First-principles data

- La2TiNbO7 (Ama2): MACE-MPA-0 (machine-learned potential) cell volume per atom 14.5 A^3/atom
- iron zirconium tungsten oxide (Fe₂ZrWO₈) (Amm2, No. 38): DFT-HSE06 (remark: not the ground state) calculated band gap Eg 2.98 eV
- CsAgF2 (P4/mmm): GW (G₀W₀@PBE) calculated smallest direct gap 3.877 eV
- lead tin titanium oxide (Pb₂SnTiO₆) (P4/mmm, No. 123): DFT-r2SCAN calculated band gap Eg 2.16 eV
- Ga3AlO6 (R3), -1.5% biaxial strain in the (0001) plane: MACE-MPA-0 (machine-learned potential) strain energy 6.468 meV per atom, avg. in-plane stress (+ = tension) -7.311 GPa
- Ga4P2AsSb (P-42m): GFN1-xTB (tight binding) (remark: without LO-TO splitting) highest-frequency Γ mode without LO–TO splitting 287 cm⁻¹
- yttrium tantalum selenide (YTaSe₄) (P6̄m2, No. 187), fixed InTaSe₄ cell: r2SCAN+D3(BJ) D(E) averaged from about 0.2 eV below to about 0.2 eV above EF 1.008 states/eV per atom
- ordered KAgSe₀.₅Te₀.₅ (P4mm, No. 99): revPBE calculated smallest direct gap 0.690 eV
- TaAs (tantalum arsenide) (I4₁md, No. 109), (110) plane strained biaxially by -1.5%: DFT-r2SCAN calculated band gap Eg 0.00 eV
- B1 silver(I) chloride: PET-OMat-S (machine-learned potential) bulk elastic modulus 42 GPa; vs measured: bulk modulus = 44.5 GPa (single crystal, 260 K, from single-crystal elastic constants)
- ordered Cd₀.₅Zn₀.₅SnO₃ (R3, No. 146): DFT-PBE bulk elastic modulus 128 GPa
- yttrium scandium tantalum oxide (YScTa₂O₈) (P2, No. 3), (001) plane strained biaxially by +1.5%: SevenNet-0 (machine-learned potential) cell volume per atom 12.8 A^3/atom
- L11 PtCu (R-3m), -2% uniaxial strain along [0001]: LDA (VWN) D(E) averaged from about 0.2 eV below to about 0.2 eV above EF 0.463 states/eV per atom, average band velocity magnitude at EF 6.892 10⁵ m/s
- Sb2Se2Te (R3m), -1.5% biaxial strain in the (0001) plane: PBE0 calculated smallest direct gap 0.831 eV
- Th5Sb3 (P63/mcm), at 4 GPa: DFT-PBEsol cell volume per atom 28.2 A^3/atom
- wurtzite MgTe (P63mc), -1% biaxial strain in the (0001) plane: DFT-PBE static dielectric constant κ 7.9; vs measured: unstrained MgTe (β, wurtzite, P63mc): static permittivity = 6.1
- thortveitite-type calcium pyroarsenate: DFT-PBEsol ρ 3.603 g/cm3, mean distance to the closest neighbouring atom 1.800 Å, lattice parameter a 7.039 Å, b 9.309 Å, lattice parameter c 4.911 Å, cell angle beta (conventional cell) 101.6 deg
- MoO₆S (P2₁/m, No. 11): DFT-PBE (remark: doubtful: the gap is so narrow that the bands may be crossed or inverted) calculated smallest direct gap 0.047 eV
- B₂LuS₆Sc (R3̄, No. 148): DFT-r2SCAN formation energy per atom -1.31 eV/atom
- rock salt yttrium antimonide: DFT-r2SCAN cell volume per atom 29.8 A^3/atom; vs measured: volume = 29.28 Å³/atom (diffraction)
- ordered Mg₀.₇₅Cd₀.₁₂₅Zn₀.₁₂₅O (P2/m, No. 10): DFT-r2SCAN shortest Cd–neighbor distance in the first coordination shell 2.268 Å, first-shell Cd bond distance (max.) 2.280 Å
- ordered NiGe₀.₅Si₀.₅ (Pmc2₁, No. 26), +3% strain applied along the [001] axis: MACE-MPA-0 (machine-learned potential) strain energy 4.098 meV per atom, uniaxial stress σ (positive in tension) 3.299 GPa
- InKOS (Pmm2, No. 25): MACE-MPA-0 (machine-learned potential) formation energy per atom -1.15 eV/atom
- strontium hafnium tin oxide (Sr₂HfSnO₆) (Fm3̄m, No. 225): mBJ (remark: doubtful) directionally averaged hole effective mass (harmonic mean) 1.422 m_0
- In3BP2As2 (Pmm2): PET-OMAD-S (machine-learned potential) bulk elastic modulus 69 GPa
- strontium chromium tungsten oxide (Sr₃Cr₂WO₉) (P6₃/mmc, No. 194): PBE+U formation energy per atom -2.79 eV/atom
- CoGa2O4 (Fd-3m): DFT-r2SCAN highest spin moment of any atom 2.660 μB
- ordered Ga₀.₅Al₀.₅Sb (R3m, No. 160), (0001) plane strained biaxially by -1.2%: DFT-PBEsol cell volume per atom 28.5 A^3/atom
- Al5P3As2 (I-4m2): PET-OMat-S+D3(BJ) (machine-learned potential) (remark: without LO-TO splitting) highest-frequency Γ mode without LO–TO splitting 464 cm⁻¹
- zirconium rhenium sulfide (ZrReS₄) (P6̄m2, No. 187), (0001) plane strained biaxially by -1%: vdW-DF D(E) averaged from about 0.2 eV below to about 0.2 eV above EF 0.561 states/eV per atom
- ordered Mg₀.₅Zn₀.₅O (R3̄m, No. 166), -0.8% strain applied along the [11̄00] axis: DFT-PBEsol lattice parameter c 14.64 Å, ρ 5.314 g/cm3, mean distance to the closest neighbouring atom 2.099 Å, shortest O–neighbor distance in the first coordination shell 2.091 Å, first-shell O bond distance (max.) 2.146 Å, average transverse strain 0.219 %
- titanium vanadium oxide (TiVO₄) (P2₁/c, No. 14): PBE+U cell volume per atom 11.1 A^3/atom